- ordered Si0.5Ge0.25Sn0.25 (Cm): HSE calculated band gap Eg 0.33 eV
- gallium arsenide (Cmc21): HSE12 calculated band gap Eg 1.64 eV; vs experiment: GaAs (zincblende, F-43m): band gap = 1.42 eV (300 K, spectroscopic ellipsometry)
- HgNa2Cs2As2 (R-3m): GW (G0W0 from HSE06) calculated band gap Eg 1.70 eV
- Al2W3Ti3C4 (P3m1): HSE calculated band gap Eg 0.00 eV
- chalcopyrite CuInS2 (I-42d): r²SCAN calculated band gap Eg 0.39 eV; vs experiment: band gap = 1.5 eV (tetragonal, direct)
- S (P3221): r2SCAN+D3(BJ) calculated band gap Eg 2.18 eV; vs experiment: S (native sulfur, Fddd): band gap = 2.6 eV (approximate)
- Al2CuCo (P4/mmm), lattice parameters set to TiCuAl2 values: PBEsol+DMFT calculated band gap Eg 0.00 eV
- MgCdO2 (R-3m), +2% biaxial strain in the (0001) plane: rev-vdW-DF2 calculated band gap Eg 1.25 eV
- WMo2Se2Te4 (P-6m2), -3% biaxial strain in the (0001) plane: DD-PBE0 calculated band gap Eg 0.85 eV
- lanthanum lutetium oxide (R-3): rev-vdW-DF2 calculated band gap Eg 3.75 eV; vs experiment: LaLuO3 (perovskite, Pnma): optical gap = 5.6 eV
- Hg4Zn2S3Se3 (P3m1): CAM-B3LYP calculated band gap Eg 2.90 eV
- Cu4Zr6TiSc (I4mm), (001)-plane biaxial strain: -1.2%: HSE calculated band gap Eg 0.00 eV
- Ni4Lu3YSb4 (P-43m): HSE calculated band gap Eg 0.39 eV
- AgZnSbO4 (I-4): HSE calculated band gap Eg 1.95 eV
- Zn2Ti (P-62m): HSE calculated band gap Eg 0.00 eV
- Al2GeSe (I-42d): DD-RSH-CAM calculated band gap Eg 1.87 eV